{"formula": "BaZn(CO3)F2", "sg": "P63/m, #176", "xc": "r2SCAN", "energy of formation [eV per atom]": -2.57}
{"formula": "BaZn2O3", "sg": "Immm, #71", "xc": "r2SCAN", "energy of formation [eV per atom]": -2.03}
{"formula": "Bi3GeSe6", "sg": "R3, #146", "xc": "rev-vdW-DF2", "energy of formation [eV per atom]": -0.23}
{"formula": "beta′-AgZn", "sg": "Pm-3m, #221", "xc": "r2SCAN", "energy of formation [eV per atom]": -0.03, "lab value": "formation enthalpy = -13 kJ/mol"}
{"formula": "BiMg2O4", "sg": "Fd-3m", "xc": "r2SCAN", "energy of formation [eV per atom]": -2.11}
{"formula": "K3Tl(TeO3)2", "sg": "P-3, #147", "xc": "r2SCAN", "energy of formation [eV per atom]": -1.45}
{"formula": "Nd3CuSiS7", "sg": "P63", "xc": "r²SCAN+rVV10", "energy of formation [eV per atom]": -1.84}
{"formula": "Y2Pd3Sn5", "sg": "Cmc21", "xc": "r2SCAN", "energy of formation [eV per atom]": -0.69}
{"formula": "rutile SnO2", "sg": "P42/mnm", "xc": "r2SCAN", "energy of formation [eV per atom]": -1.87, "lab value": "formation enthalpy = -577.6 kJ/mol, or -1.995 eV/atom (298 K)"}
{"formula": "Hf2Pd2In", "sg": "P4/mbm, #127", "xc": "PBEsol", "energy of formation [eV per atom]": -0.66}
{"formula": "Sc2RuAu", "sg": "Fm-3m, #225", "xc": "r2SCAN", "energy of formation [eV per atom]": -0.71}
{"formula": "KLiP2O6", "sg": "C2/c, #15", "xc": "r2SCAN", "energy of formation [eV per atom]": -2.46}